First-principles data

At the HISS level, HfTi₂Fe₃IrRh₂Ga₃ (space group Cm, No. 8) (remark: doubtful: it includes the strain energy of another functional's geometry) shows an alloy formation enthalpy from the Imm2 parent compounds HfTi₂Fe₃Rh₃Ga₃ and HfTi₂Fe₃Ir₃Ga₃ of -1.558 meV per atom.
According to HISS, V₂CS₂ (space group R3̄m, No. 166) has an electronic density of states near the Fermi level (within about 0.4 eV) of 0.258 states/eV per atom.
At the r2SCAN meta-GGA level, Ca₂ScAl₂Se₆ (space group C2, No. 5) shows an average distance from Sc to its 6 nearest neighbors of 2.715 Å and an average distance from Al to its 6 nearest neighbors of 2.636 Å.
At the DFT (PBEsol) level, Li₉Sb₂As (space group Immm, No. 71) shows an effective mass of electrons of 0.38 mₑ.
According to HSE06 hybrid DFT, an Ir-on-Ta substitution (IrTa) in α-ditantalum carbide (space group P3̄m1, No. 164) (x_Ir = 5.56%) has an electronic density of states near the Fermi level (within about 0.4 eV) of 0.243 states/eV per atom.
At the r2SCAN meta-GGA level, a (112̄0)-oriented Ru₂PtNiAl₄ surface (space group R3̄m, No. 166) (film thickness 6.3 Å) shows an electronic density of states near the Fermi level (within about 0.2 eV) of 0.520 states/eV per atom.
At the r2SCAN meta-GGA level, a (110)-oriented Zr₂MnCu surface (space group P4/mmm, No. 123) (film thickness 6.8 Å) shows an E_surf of 1.92 J/m².
When TiO2 (Pbcn) is measured, the band gap is 3.18 eV (powder, nanostructure, valence-loss EELS and UV-VIS diffuse reflectance). According to DSH, titanium(IV) oxide-II has a calculated maximum bandgap in the neighbourhood of the Fermi energy of 4.932 eV and a calculated highest occupied to lowest unoccupied eigenvalue gap of 4.932 eV.
According to DFT (PBEsol), a (010)-oriented V₄Cr₃ surface (space group Cm, No. 8) (film thickness 5.8 Å) has an electronic density of states near the Fermi level (within about 0.2 eV) of 1.468 states/eV per atom.
According to rMS-RPBEl, the (001) surface of PtSbTe (space group P213) (9.8 Å film) (remark: doubtful: it includes the strain energy of another functional's geometry) has an E_surf of 0.37 J/m².
According to DFT-LDA, the (001) surface of Sr2Pb (space group Pnma) (10.1 Å film) has an ionization potential of 1.82 eV.
At the DFT (PBEsol) level, a B-on-N substitution (BN) (next to 6 Mo) in NbMo₂CrN₄ (space group P3m1, No. 156) (1-in-16 replacement) shows a ΔE_sub of 0.48 eV.
At the DFT (PBEsol) level, MgGaAlS₃Se (space group P1, No. 1) shows an effective mass of electrons of 0.27 mₑ.
According to DFT-LDA, the (001) surface of PdAg2 (space group I4/mmm) (11.8 Å film) has an electronic density of states near the Fermi level (within about 0.2 eV) of 0.360 states/eV per atom.
At the DFT-LDA level, a Bi-on-Ge substitution (BiGe) (next to 10 Mo) in Mo₅Ge₃ (space group C2/c, No. 15) (1-in-12 replacement) shows an electronic density of states near the Fermi level (within about 0.4 eV) of 0.728 states/eV per atom.
At the r2SCAN meta-GGA level, a Cd-on-Al substitution (CdAl) (site 6 of 10) in AgAl₅ (space group P3m1, No. 156) (1-in-40 replacement) shows an a of 2.863 Å, a c-axis lattice parameter of 27.62 Å and a change in cell volume per atom of 0.914 %.